DFT results

[PET-OMat-S (machine-learned potential)] ScVTe10, sheet, +0.8% biaxial strain in its plane: energy relative to the unstrained cell = 0.985 meV/atom, mean in-plane stress, positive in tension = 0.432 N/m
[WC] orthorhombic Al8Au3Ti (space group C222): density of states within about 0.4 eV of the Fermi level = 0.404 states/eV per atom
[GGA-PBE] rhombohedral MnCdAsCl (space group R3m) (remark: not the ground state): volume = 27.7 Å³/atom
[RPBE] rocksalt YN, -1.6% uniaxial strain along [110]: volume = 14.9 Å³/atom; vs expt.: unstrained YN (Fm-3m): volume = 14.65 Å³/atom (diffraction)
[r²SCAN] orthorhombic Nb2TaBaO6 (space group Amm2): density of states within about 0.2 eV of the Fermi level = 0.271 states/eV per atom
[GGA-PBEsol] ErRh3C (space group Pm-3m): density of states within about 0.2 eV of the Fermi level = 1.096 states/eV per atom, spin polarisation near the Fermi level = -65.12 %, largest spin moment on one atom = 2.701 μB
[GGA-PBEsol] tetragonal RhLaGe3 (space group I4mm), -2.4% biaxial strain in the (110) plane: volume = 18.9 Å³/atom
[PBE+SOC] orthorhombic TiZrHf2O8 (space group C222), +3.6% biaxial strain in the (001) plane: hole mass (harmonic mean over directions) = 1.981 m_e, energy relative to the unstrained cell = 20.01 meV/atom, mean in-plane stress, positive in tension = 6.435 GPa
[GGA-PBEsol] orthorhombic Al5P4As (space group Imm2), -1% uniaxial strain along [100] (remark: doubtful): static permittivity = 10.7
[revTPSS] rhombohedral ZnMg3O4 (space group R-3m) (remark: doubtful: it includes the strain energy of another functional's geometry): energy relative to the P3m1 structure = -104.5 meV/atom
[LDA] hexagonal BN, +3% biaxial strain in the (0001) plane, other dimensions held: calculated smallest direct gap = 3.167 eV; vs expt.: BN (hexagonal layered, P63/mmc): smallest direct gap = 6.36 eV (film, 300 K, photocurrent excitation spectroscopy)
[PBE+D3(BJ)] trigonal HfSSe (space group P3m1), +2% biaxial strain in the (0001) plane: energy relative to the unstrained cell = 8.270 meV/atom, mean in-plane stress, positive in tension = 2.876 GPa
[GGA-PBEsol] ZrS2, 2D slab: lattice constant a = 3.634 Å, mean distance to the nearest neighbour = 2.550 Å, height between the outermost atoms = 2.898 Å, shortest distance from S to its first shell of neighbours = 2.550 Å, longest distance from S to its first shell of neighbours = 2.550 Å
[r²SCAN] trigonal W4SSe7 (space group P3m1): mean electron mass = 0.50 m_e
[GGA-PBE] trigonal TiSiC2 (space group P3m1): energy of formation = -0.18 eV/atom
[revPBE] AlFe2B2 MAB phase: net moment = 0.53 μB/atom; vs expt.: saturation moment per atom = 0.48 μB (2 K, saturation magnetisation)